According to AM05, monoclinic Cd₂SiGeP₂Bi₂ [C2] has a volume of 27.1 Å³ per atom.
According to HSE06, CsBaCO3F [P-6m2] has a volume of 20.0 Å³ per atom.
According to r2SCAN, tetragonal PbSe₂ [I4/mcm] (at 0.5 GPa) has a lattice constant a of 6.460 Å, a lattice constant c of 7.770 Å, a density of 7.480 g/cm³, a mean distance to the nearest neighbour of 2.647 Å, a shortest distance from Pb to its first shell of neighbours of 3.192 Å and a longest distance from Pb to its first shell of neighbours of 3.192 Å. In the lab, PbSe2 (I4/mcm) at ambient pressure shows a = 6.427, c = 7.703 Å (powder X-ray diffraction).
According to HSE06+BSE, Sc2Hf2O7 [C2/m] has a binding energy of the lowest direct exciton of 0.963 eV, an energy of the lowest bright exciton of 5.446 eV and a refractive index at 589 nm with excitons of 2.053.
According to LDA, orthorhombic AlV [Cmmm] has a formation energy of -0.21 eV per atom.
According to PET-OMat-S (machine-learned potential), tetragonal AlIn₂N₃ [I-4m2] has a volume of 14.1 Å³ per atom.
According to PBEsol, monoclinic La₃Ca₃AsP₂S₃ [Cm] (remark: doubtful) has a static dielectric constant of 22.6.
At the HSE06 level, hexagonal NiTiGe [P-6m2] shows an elastic constant C13 of 108.1 GPa, an elastic constant C33 of 226.0 GPa, an elastic constant C44 of 78.00 GPa, a Poisson's ratio (Hill average) of 0.290, a longitudinal speed of sound in a polycrystal of 6.230 km/s and a transverse speed of sound in a polycrystal of 3.388 km/s.
According to PBEsol+U, Rb2VCl3F [Immm] (+0.8% uniaxial strain along [001]) (remark: not the ground state) has a largest spin moment on one atom of 2.705 μB.
According to EAM (force field), tetragonal Cu₂NiPt [P4/mmm] has a lowest optical phonon at the zone centre (negative if imaginary) of 144.9 cm⁻¹.
At the PBEsol level, rhombohedral NiLaSi₂ [R3m] (on the lattice of SrNiSi2) shows a density of states within about 0.2 eV of the Fermi level of 0.574 states/eV per atom, a mean Fermi velocity of 3.520 10⁵ m/s, a Drude plasma energy (mean over directions) of 3.512 eV, a Drude plasma energy (in the basal plane) of 3.799 eV, a Drude plasma energy (along c) of 2.853 eV and a resistivity times mean free path, ρλ (mean over directions) of 17.74 10⁻¹⁶ Ω m².
According to Stillinger-Weber (force field), Cd3HgTe4 [R3m] (at 2 GPa) has a volume of 32.5 Å³ per atom.
At the WC level, CuAl2-type Ta2Ni [I4/mcm] shows a density of states within about 0.2 eV of the Fermi level of 1.002 states/eV per atom.
According to PBEsol, trigonal Zn₃PbSSe₃ [P3m1] has a volume of 24.5 Å³ per atom.
According to PBEsol, TaAgPtPd [I-4m2] (on the lattice of TaRhPtPd) has a resistivity times mean free path, ρλ (in the basal plane) of 8.986 10⁻¹⁶ Ω m² and a resistivity times mean free path, ρλ (along c) of 20.30 10⁻¹⁶ Ω m².
At the r2SCAN level, tetragonal Al₂PtNi [I-4m2] (on the lattice of NiCuAl2) shows a mean distance to the nearest neighbour of 2.538 Å and a mean distance from the Pt site to its 12 nearest neighbours of 2.601 Å.
At the HSE06 level, hexagonal RuB [P-6m2] (+2% biaxial strain in the (10-10) plane) (remark: without LO-TO splitting) shows a highest zone-center phonon of 514 cm⁻¹.
According to rVV10, monoclinic Bi₃SbTe₆ [Cm] has a computed band gap of 0.34 eV.
At the PBEsol level, tetragonal AlCuRh₂ [P4/mmm] shows a volume of 12.8 Å³ per atom.
At the PBEsol level, monoclinic In₂Na₂S₃Se [C2] shows a volume of 27.0 Å³ per atom.
According to HSE06, orthorhombic RuW₄Ta [Cmm2] (remark: doubtful: it includes the strain energy of another functional's geometry) has a formation energy of 0.02 eV per atom.
At the rVV10 level, α-O [C2/m] (remark: doubtful) shows a volume of 16.9 Å³ per atom.
According to GW (G0W0 from r2SCAN), trigonal Co₄S₃OCl₄ [P3m1] has a computed band gap of 1.77 eV.
According to PBEsol, tetragonal TiHfSi₂S₈ [I-4m2] (-0.75% uniaxial strain along [100]) has a lowest optical phonon at the zone centre (negative if imaginary) of -58.59 cm⁻¹.